Simulation summary

Crystal, Symmetry, System, measured, Functional, Remark, Bulk modulus [GPa]
GaP, F-43m, in the InP lattice, "unstrained GaP (cubic, F-43m): bulk modulus 89 GPa", GGA-PBEsol, -, 26
O₄ScTa, I-4m2, -, -, MACE-MPA-0 (machine-learned potential), -, 165
wurtzite AlN, P63mc, -, bulk modulus 207.9 GPa (wurtzite), GGA-PBEsol, -, 201
AsGa₃N₂Sb₂, Cm, -, -, MACE-MPA-0 (machine-learned potential), -, 37
TaWAl2N4, P3m1, -, -, PET-MAD-S 1.6 (machine-learned potential), -, 240
rock-salt SSr, -, -, bulk modulus 58 GPa, r2SCAN+D3(BJ), -, 54
ClPZr, P3m1, -, -, DFT-LDA, -, 36
BiKMg, P4/nmm, -, -, r²SCAN, -, 22
CoGeNiSi, Pm, -, -, PET-OMat-S (machine-learned potential), -, 160
OSnTi, P3m1, -, -, MACE-MPA-0 (machine-learned potential), doubtful: it relaxed to a cell whose proportions differ from the given one's by over 8%, 54
α-W, -, -, bulk modulus 312 GPa, r2SCAN+rVV10, -, 327
Al₂O₆TiY, R3, -, -, MACE-MPA-0 (machine-learned potential), -, 184